At the DFT (PBEsol) level, cubic C (Fd-3m) (under 4 GPa pressure) shows a unit-cell edge length a of 3.543 Å, a density ρ of 3.586 g/cm3, an average nearest-neighbor distance ⟨d$_{NN}$⟩ of 1.534 Å, a minimum first-shell coordination distance d$_{min}$ of C of 1.534 Å, a largest C–ligand distance in the first coordination shell of 1.534 Å and a dilatation ΔV/V of -0.871 %. As measured, C (diamond, Fd-3m) at ambient pressure has a = 3.566 Å and a density of 3.5 g/cm³ (CVD).
According to r2SCAN meta-GGA, δ-TiH$_{2}$ (under 6 GPa pressure) has a unit-cell edge length a of 4.355 Å, a density ρ of 4.013 g/cm3, an average nearest-neighbor distance ⟨d$_{NN}$⟩ of 1.886 Å, a minimum first-shell coordination distance d$_{min}$ of Ti of 1.886 Å, a largest Ti–ligand distance in the first coordination shell of 1.886 Å and a dilatation ΔV/V of -3.689 %. Experimentally, TiH2 (CaF2 type, Fm-3m) at ambient pressure has a = 4.454 Å. Experimentally, TiH2 (fcc, Fm-3m) at ambient pressure has a density of 3.752 g/cm³.
At the DFT (PBEsol) level, fcc Ti shows a unit-cell edge length a of 4.047 Å, a density ρ of 4.796 g/cm3, an average nearest-neighbor distance ⟨d$_{NN}$⟩ of 2.862 Å and an average distance from Ti to its 12 nearest neighbors of 2.862 Å. When Ti (fcc, Fm-3m) is measured, a = 4.02 Å (film, nanostructure, nanocrystalline, initial growth stage, ion-beam sputtered). When Ti (hexagonal, P63/mmc) is measured, the density is 4.54 g/cm³.
At the DFT (PBEsol) level, ThCr2Si2-type ScCo$_{2}$Si$_{2}$ shows a unit-cell edge length a of 3.729 Å, a cell length c of 9.531 Å, a density ρ of 5.487 g/cm3, an average nearest-neighbor distance ⟨d$_{NN}$⟩ of 2.352 Å and an average distance from Sc to its 16 nearest neighbors of 2.958 Å.
At the DFT (PBEsol) level, cubic Li$_{2}$AuSn (F-43m) shows a unit-cell edge length a of 6.437 Å, a density ρ of 8.209 g/cm3, an average nearest-neighbor distance ⟨d$_{NN}$⟩ of 2.787 Å, a minimum first-shell coordination distance d$_{min}$ of Sn of 2.787 Å and a largest Sn–ligand distance in the first coordination shell of 2.787 Å. Experiment gives Li2AuSn (F-43m) a = 6.438 Å (diffraction).
According to DFT (PBEsol), rock-salt YS (Fm-3m) has a unit-cell edge length a of 5.459 Å, a density ρ of 4.940 g/cm3, an average nearest-neighbor distance ⟨d$_{NN}$⟩ of 2.729 Å, a minimum first-shell coordination distance d$_{min}$ of S of 2.729 Å and a largest S–ligand distance in the first coordination shell of 2.729 Å. Experiment gives YS (Fm-3m) a = 5.466 Å and a density of 4.95 g/cm³ (cubic, theoretical density).
At the DFT (PBEsol) level, chromatite (CaCrO$_{4}$) shows a unit-cell edge length a of 7.223 Å, a cell length c of 6.214 Å, a density ρ of 3.198 g/cm3 and an average nearest-neighbor distance ⟨d$_{NN}$⟩ of 1.766 Å. In the lab, it shows a = 7.242, c = 6.29 Å (chromatite) and a density of 3.12 g/cm³.
At the DFT (PBEsol) level, zinc-blende BeSe (F-43m) shows a unit-cell edge length a of 5.132 Å, a density ρ of 4.323 g/cm3, an average nearest-neighbor distance ⟨d$_{NN}$⟩ of 2.222 Å and an average distance from Be to its 4 nearest neighbors of 2.222 Å. When it is measured, a = 5.139 Å (sphalerite, 298 K) and the density is 4.315 g/cm³ (sphalerite).
At the DFT (PBEsol) level, trigonal ScInAlN$_{3}$ (P3m1) ([0001] axis strained uniaxially by +2%) shows a unit-cell edge length a of 3.108 Å, a cell length c of 7.753 Å, a density ρ of 5.856 g/cm3, an average nearest-neighbor distance ⟨d$_{NN}$⟩ of 2.177 Å, a minimum first-shell coordination distance d$_{min}$ of In of 2.282 Å and a largest In–ligand distance in the first coordination shell of 2.317 Å.
According to DFT (PBEsol), Cu2O (Pn-3m) (at 10 GPa) has a unit-cell edge length a of 4.140 Å, a density ρ of 6.697 g/cm3, an average nearest-neighbor distance ⟨d$_{NN}$⟩ of 1.793 Å, a minimum first-shell coordination distance d$_{min}$ of O of 1.793 Å, a largest O–ligand distance in the first coordination shell of 1.793 Å and a dilatation ΔV/V of -6.373 %. Experimentally, Cu2O (Cu2O type, Pn-3m) at ambient pressure has a density of 6.1 g/cm³ (293 K, X-ray density). Experimentally, Cu2O (Pn-3m) at ambient pressure has a = 4.27 Å.
According to r2SCAN meta-GGA, rhombohedral NaNCO (R3m) (under 5 GPa pressure) has a unit-cell edge length a of 3.344 Å, a cell length c of 15.02 Å, a density ρ of 2.226 g/cm3, an average nearest-neighbor distance ⟨d$_{NN}$⟩ of 1.477 Å, a minimum first-shell coordination distance d$_{min}$ of C of 1.180 Å and a largest C–ligand distance in the first coordination shell of 1.222 Å. As measured, NaNCO (F5_1 type, R3m) at ambient pressure has a density of 1.937 g/cm³. As measured, NaNCO (R3m) at ambient pressure has a = 3.576, c = 15.1 Å.
At the DFT (PBEsol) level, orthorhombic TiAl$_{2}$ (Cmcm) shows a unit-cell edge length a of 3.939 Å, a lattice parameter b of 12.83 Å, a cell length c of 3.760 Å, a density ρ of 3.560 g/cm3 and an average nearest-neighbor distance ⟨d$_{NN}$⟩ of 2.723 Å. As measured, TiAl2 (I41/amd) has a density of 3.512 g/cm³ (X-ray density).
According to DFT (PBEsol), hcp Mg (under 8 GPa pressure) has a unit-cell edge length a of 3.026 Å, a cell length c of 4.849 Å, a density ρ of 2.099 g/cm3, an average nearest-neighbor distance ⟨d$_{NN}$⟩ of 2.988 Å, a minimum first-shell coordination distance d$_{min}$ of Mg of 2.988 Å and a largest Mg–ligand distance in the first coordination shell of 3.026 Å. In the lab, Mg (P63/mmc) at ambient pressure shows a density of 1746 kg/m³ (293 K). In the lab, Mg (hcp, P63/mmc) at ambient pressure shows a = 3.209, c = 5.211 Å (powder, 300 K, X-ray diffraction).
At the DFT (PBEsol) level, alpha-MgH2 (P42/mnm) (-1% uniaxial strain along [110]) shows a unit-cell edge length a of 4.449 Å, a cell length c of 3.015 Å, a density ρ of 1.465 g/cm3, an average nearest-neighbor distance ⟨d$_{NN}$⟩ of 1.917 Å, a minimum first-shell coordination distance d$_{min}$ of Mg of 1.909 Å and a largest Mg–ligand distance in the first coordination shell of 1.950 Å. In experiments on unstrained MgH2 (P42/mnm), the density is 1.45 g/cm³. In experiments on unstrained MgH2 (tetragonal, P42/mnm), a = 4.517, c = 3.02 Å.
At the DFT (PBEsol) level, tetragonal TaRuN (P4/nmm) shows a unit-cell edge length a of 2.999 Å, a cell length c of 7.866 Å, a density ρ of 13.90 g/cm3 and an average nearest-neighbor distance ⟨d$_{NN}$⟩ of 2.116 Å.
According to DFT (PBEsol), hexagonal ZnTe (P6$_{3}$mc) (under 6 GPa pressure) has a unit-cell edge length a of 4.141 Å, a cell length c of 6.841 Å, a density ρ of 6.310 g/cm3, an average nearest-neighbor distance ⟨d$_{NN}$⟩ of 2.545 Å, a minimum first-shell coordination distance d$_{min}$ of Zn of 2.545 Å and a largest Zn–ligand distance in the first coordination shell of 2.547 Å. When ZnTe (hexagonal high-temperature form, P63mc) at ambient pressure is measured, a = 4.31, c = 7.09 Å (high-temperature form, above 430 C). When ZnTe (zincblende, F-43m) at ambient pressure is measured, the density is 5.6 g/cm³ (300 K).
At the DFT (PBEsol) level, Ti$_{2}$InC MAX phase (+1% equibiaxial strain in (0001)) shows a unit-cell edge length a of 3.139 Å, a cell length c of 13.97 Å, a density ρ of 6.202 g/cm3, an average nearest-neighbor distance ⟨d$_{NN}$⟩ of 2.339 Å, a minimum first-shell coordination distance d$_{min}$ of Ti of 2.117 Å and a largest Ti–ligand distance in the first coordination shell of 2.117 Å. Experiment gives unstrained Ti2InC (MAX phase, P63/mmc) a = 3.13, c = 14.06 Å. Experiment gives unstrained Ti2InC (P63/mmc) a density of 6.2 g/cm³ (theoretical density from lattice parameters).
At the DFT (PBEsol) level, trigonal Mg$_{3}$Sb$_{2}$ ([11-20] axis strained uniaxially by -0.5%) shows a unit-cell edge length a of 4.558 Å, a cell length c of 7.187 Å, a density ρ of 4.078 g/cm3, an average nearest-neighbor distance ⟨d$_{NN}$⟩ of 2.873 Å, a minimum first-shell coordination distance d$_{min}$ of Mg of 2.823 Å and a largest Mg–ligand distance in the first coordination shell of 3.245 Å. When unstrained Mg3Sb2 (La2O3 type, P-3m1) is measured, a = 4.582, c = 7.243 Å (alpha form). When unstrained Mg3Sb2 (P-3m1) is measured, the density is 4.088 g/cm³ (298 K).
At the DFT (PBEsol) level, hexagonal LiIr (P-6m2) shows a unit-cell edge length a of 2.639 Å, a cell length c of 4.364 Å, a density ρ of 12.57 g/cm3 and an average nearest-neighbor distance ⟨d$_{NN}$⟩ of 2.639 Å. In experiments on LiIr (P-6m2), a = 2.65, c = 4.399 Å (hexagonal, isostructural to LiRh (P-6m2), powder XRD).
According to DFT (PBEsol), trigonal K$_{2}$PdC$_{2}$ (P-3m1) ([0001] axis strained uniaxially by +1%) has a unit-cell edge length a of 5.082 Å, a cell length c of 5.277 Å, a density ρ of 2.935 g/cm3, an average nearest-neighbor distance ⟨d$_{NN}$⟩ of 2.103 Å, a minimum first-shell coordination distance d$_{min}$ of Pd of 2.001 Å and a largest Pd–ligand distance in the first coordination shell of 2.001 Å. As measured, unstrained K2PdC2 (P-3m1) has a = 5.109 Å (295 K, synchrotron powder diffraction).
At the DFT (PBEsol) level, CsCl-type IrAl shows a unit-cell edge length a of 2.989 Å, a density ρ of 13.62 g/cm3 and an average nearest-neighbor distance ⟨d$_{NN}$⟩ of 2.589 Å. Experiment gives it a = 2.983 Å (CsCl type) and a density of 13.709 g/cm³ (X-ray).
At the DFT (PBEsol) level, tetragonal Ga$_{2}$AlN$_{3}$ (I-4m2) shows a unit-cell edge length a of 3.156 Å, a cell length c of 13.34 Å, a density ρ of 5.210 g/cm3 and an average nearest-neighbor distance ⟨d$_{NN}$⟩ of 1.921 Å.
At the DFT (PBEsol) level, rock-salt CaSe shows a unit-cell edge length a of 5.876 Å, a density ρ of 3.898 g/cm3, an average nearest-neighbor distance ⟨d$_{NN}$⟩ of 2.938 Å and an average distance from Se to its 6 nearest neighbors of 2.938 Å. Experiment gives it a = 5.91 Å (host lattice for dilute Eu2+ doping) and a density of 3.82 g/cm³.
According to DFT (PBEsol), rhombohedral Y$_{2}$C (R-3m) (+4.5% equibiaxial strain in (0001)) has a unit-cell edge length a of 3.722 Å, a cell length c of 17.91 Å, a density ρ of 4.401 g/cm3, an average nearest-neighbor distance ⟨d$_{NN}$⟩ of 2.514 Å, a minimum first-shell coordination distance d$_{min}$ of Y of 2.514 Å and a largest Y–ligand distance in the first coordination shell of 2.514 Å. As measured, unstrained Y2C (anti-CdCl2 type, R-3m) has a = 3.617, c = 17.96 Å.